Simulation summary

PET-OMAD-S (machine-learned potential) predicts that orthorhombic Sr3ZrHfTiO9 (space group Amm2) (5 GPa) has a volume per atom of 12.8 A^3/atom.
MACE-MPA-0+D3(BJ) (machine-learned potential) predicts that AlB7N8 (space group Imm2) (at 3 GPa) has a volume per atom of 9.1 A^3/atom.
revPBE predicts that tetragonal ordered KAgSe0.5Te0.5 (space group P4mm) has a volume per atom of 30.4 A^3/atom.
DFT-PBE predicts that orthorhombic ordered Ba0.5Sr0.5CuO2 (space group Amm2) has a volume per atom of 16.0 A^3/atom.
rev-vdW-DF2 gives L12 NiPt3 a volume per atom of 14.3 A^3/atom.
PET-MAD-S 1.6 (machine-learned potential) predicts that Co2NF (space group P-4m2) has a volume per atom of 9.8 A^3/atom.
DFT-PBE predicts that monoclinic Pt3Co5Si8 (platinum cobalt silicide) (space group Cm) has a volume per atom of 13.1 A^3/atom.
PET-OMAD-S (machine-learned potential) predicts that D019 Ti3Sn (9 GPa) has a volume per atom of 16.2 A^3/atom.
Vashishta (force field) predicts that 4H-SiC (space group P63mc) (-0.75% biaxial strain in the (0001) plane) has a volume per atom of 10.2 A^3/atom. In the lab, unstrained SiC (R3m) shows a volume of 10.36 Å³/atom (diffraction).
MACE-MPA-0+D3(BJ) (machine-learned potential) gives MgAl2SnO6 (space group P-3m1) a volume per atom of 11.1 A^3/atom.
DFT-PBEsol predicts that SrCuHfO4 (space group I4mm) (at 7.5 GPa) has a volume per atom of 11.6 A^3/atom.
DFT-PBEsol predicts that monoclinic Au-Ag-In-Sn compound Au2AgIn3Sn6 (space group Cm) has a volume per atom of 23.9 A^3/atom.
MACE-MPA-0 (machine-learned potential) predicts that monoclinic PbSi5Ge6 (space group Cm) has a volume per atom of 23.0 A^3/atom.
DFT (LDA) predicts that Ag8S (space group Immm) (started as Imm2) has a volume per atom of 17.8 A^3/atom.
PET-MAD-S 1.6 (machine-learned potential) gives triclinic LiGaMo2O8 (lithium gallium molybdenum oxide) (space group P-1) (-1.2% (010) biaxial strain) a volume per atom of 12.8 A^3/atom. As measured, unstrained LiGaMo2O8 (P-1) has a volume of 12.93 Å³/atom (293 K, diffraction).
PBE+D3(BJ) gives hexagonal SiO2 (silica) (space group P6222) a volume per atom of 13.8 A^3/atom. In experiments on it, the volume is 13.23 Å³/atom (diffraction).